Compound  Symmetry  Case  Functional  Remark  Result  lab value
silver(I) nitrite  Imm2  -1.2% [100] uniaxial strain  rev-vdW-DF2  -  theoretical minimum direct band gap 1.548 eV  -
Ga4Au4Se6TeS  Amm2  constrained to the In4Ga4Se6TeS lattice  DFT (PBEsol)  -  theoretical band gap 0.0 eV  -
NiCrSe2  P-3m1  -0.8% [1-100] uniaxial strain  DFT (PBEsol)  -  lattice parameter a 3.574 Å; cell parameter along the c axis 5.564 Å; crystallographic density D_x 7.210 g cm⁻³; average nearest-neighbor distance ⟨d_NN⟩ 2.476 Å; shortest Se–neighbor distance in the first coordination shell 2.464 Å; longest Se–neighbour distance in the first coordination sphere 2.515 Å  -
zinc-blende AlP  F-43m  +1.6% biaxial strain in the (001) plane, other dimensions held  DFT-LDA  -  hole conductivity effective mass (directional harmonic mean) 0.390 mₑ  -
MnCdTe2  P-3m1  -3% [0001] uniaxial strain  DFT-LDA  -  Fermi velocity averaged over the Fermi surface 3.524 10⁵ m/s; spin polarisation in the vicinity of the Fermi level -9.89 %; max. atomic spin moment m_s 3.748 μ_B; E(ε) − E(0) 2.097 meV atom⁻¹; uniaxial stress σ (positive in tension) -0.680 GPa  -
CoFeNi  P3m1  -  MACE-MPA-0 (machine-learned potential)  -  B_0 163 GPa  CoFeNi (alloy, Fm-3m): bulk modulus 177 GPa (from single-crystal sound velocities)
rhombohedral CuScO2  -  at 1.5 GPa  r²SCANh  -  theoretical band gap 3.3 eV  CuScO2 (3-layer polytype, R-3m) at ambient pressure: optical gap 3.88 eV (powder, UV-vis absorption spectra)
Ru2SrBaO6  Amm2  (001) biaxial strain, ε = +2.4%  MACE-MPA-0 (machine-learned potential)  -  V/N 14 Å3/atom  -
GeSb2Se2Te2  Imm2  -  DFT (PBEsol)  -  V/N 29 Å3/atom  -
WO3  P-421m  -1.2% biaxial strain in the (001) plane  DFT (PBE)  -  E(ε) − E(0) 3.102 meV atom⁻¹; mean in-plane normal stress in the tension-positive convention -2.962 GPa  -
SnAl2BaO6  R32  -  SevenNet-0+D3(BJ) (machine-learned potential)  -  V/N 11 Å3/atom  -
1T-hafnium(IV) selenide  -  -  PBE+D3(BJ)  -  elastic constant C33 46.55 GPa; elastic constant C44 14.47 GPa  -
α-quartz beryllium difluoride  P3121  +1.5% [11-20]/[0001] shear strain  DFT (PBE)  without LO-TO splitting  highest phonon wavenumber at q = 0 (without LO–TO splitting) 849 1/cm  -
PtSnS2Se2  -  nanosheet, under an in-plane biaxial strain of -1.2%  HSEsol  doubtful: it includes the strain energy of another functional's geometry  E(ε) − E(0) -8.732 meV atom⁻¹  -
indium(II) telluride  P63/mmc  constrained to the InSe lattice  PET-MAD-S 1.6+D3(BJ) (machine-learned potential)  without LO-TO splitting  highest phonon wavenumber at q = 0 (without LO–TO splitting) 246 1/cm  -
Mo2W2S7Se  -  nanosheet, under an in-plane biaxial strain of +2%  HSE06 hybrid DFT  -  theoretical minimum direct band gap 1.970 eV  -